Measurements on CdCr2S4 (Fd-3m) find a net moment of 0.857 μB/atom (at 2 K, by SQUID magnetometry, on a single crystal).
Task: estimate the PBE result for spinel CdCr2S4 (Fd-3m) (+0.75% biaxial strain in the (001) plane).
Answer: net magnetic moment μ 0.9 μ_B/atom

Q: What does LDA give for CoFeB2 (I-4m2, No. 119) ((001) plane strained biaxially by -2.25%, remaining dimensions unchanged)?
A: The net magnetic moment μ is 0.3 μ_B/atom.

Q: What does PBEsol give for CeC3O6H3 (R3m, No. 160) (under biaxial strain of +1% in the (0001) plane)?
A: The net magnetic moment μ is 0.1 μ_B/atom.

Q: What does WC give for Cu2Cr2C (P4/mmm, No. 123) (remark: not the ground state; doubtful)?
A: The net magnetic moment μ is 0.4 μ_B/atom.

Experimentally, unstrained FeCo (ordered CsCl type, Pm-3m) has a saturation moment per atom of 2.5 μB (298 K, atomically ordered, approximate value).
Task: estimate the PBE result for FeCo (C2/m, No. 12) (uniaxial strain ε = +4.5% along [010]).
Answer: net magnetic moment μ 2.2 μ_B/atom

Experiment gives unstrained MnSi (B20, P213) a saturation moment per atom of 0.2 μB (spontaneous moment per Mn; helimagnetic in zero field).
Q: What does AM05 give for FeSi-type manganese monosilicide (uniaxial strain ε = +1% along [110])?
A: The net magnetic moment μ is 0.4 μ_B/atom.

Task: estimate the WC result for MnCdSe2 (R-3m, No. 166).
Answer: net magnetic moment μ 0.0 μ_B/atom

Q: What does r2SCAN give for NiCs2P2O7 (Cc, No. 9)?
A: The net magnetic moment μ is 0.2 μ_B/atom.

When Ni0.5Pt0.5 (alloy, Fm-3m) is measured, the saturation moment per atom is 0.22 μB (average moment per atom).
Q: What does LDA give for NiPt (R-3m, No. 166)?
A: The net magnetic moment μ is 0.5 μ_B/atom.

Task: estimate the PBE result for Ni9PtFeMn (Amm2, No. 38) (uniaxial strain ε = +4.5% along [100]).
Answer: net magnetic moment μ 1.0 μ_B/atom

Task: estimate the PBEsol result for GaVSe4 (Cmmm).
Answer: net magnetic moment μ 0.0 μ_B/atom

Q: What does PBE+U give for Fe2Rb2O3F2 (C2/m, No. 12)?
A: The net magnetic moment μ is 0.0 μ_B/atom.